Computed values

According to r2SCAN meta-GGA, ordered Ta₁.₅Nb₁.₅VN₄ (P3m1) has a V/N of 10.3 Å^3/atom.

According to GFN1-xTB (tight binding), AlGa3As4 (Pm) has a V/N of 23.4 Å^3/atom.

According to rigid-ion Morse (force field), Mg₅Zn₂O₇ (C2/m) (under biaxial strain of -1.5% in the (100) plane) has a V/N of 9.2 Å^3/atom.

At the CHGNet 0.3.0 (machine-learned potential) level, ZnGeSi₂N₄ (I4̄) (under an applied pressure of 8 GPa) shows a V/N of 10.6 Å^3/atom.

At the PBE+D3(BJ) level, ordered WS₀.₅Se₁.₅ (P3̄m1) (P3̄m1 chemical order, 5% hetero-pairs) shows a V/N of 19.2 Å^3/atom.

At the PET-OMat-S (machine-learned potential) level, CuFeS₂O₈ (C2/m) shows a V/N of 12.0 Å^3/atom.

According to DFT (PBEsol), HfVB2 (Pmn21) has a V/N of 10.8 Å^3/atom.

According to DFT-LDA, antiperovskite Ni₃ZnN has a V/N of 9.9 Å^3/atom.

At the DFT (PBE) level, Ge₅Si₉ (R3m) (uniaxially strained by +1.5% along [0001]) shows a V/N of 21.7 Å^3/atom.

According to DFT (PBE), Ba3BPO3 (P63/mmc) (+2% biaxial strain in the (0001) plane) has a V/N of 23.9 Å^3/atom. Measurements on unstrained Ba3BPO3 (P63/mmc) find a volume of 22.13 Å³/atom (diffraction).

At the DFT (PBE) level, Li₂Sr₂Mg₂O₅ (P3̄m1) shows a V/N of 12.1 Å^3/atom.

At the SevenNet-l3i5+D3(BJ) (machine-learned potential) level, indium oxide (In₂O₃) (R3m) shows a V/N of 13.8 Å^3/atom. In the lab, In2O3 (R-3c) shows a volume of 12.61 Å³/atom (diffraction).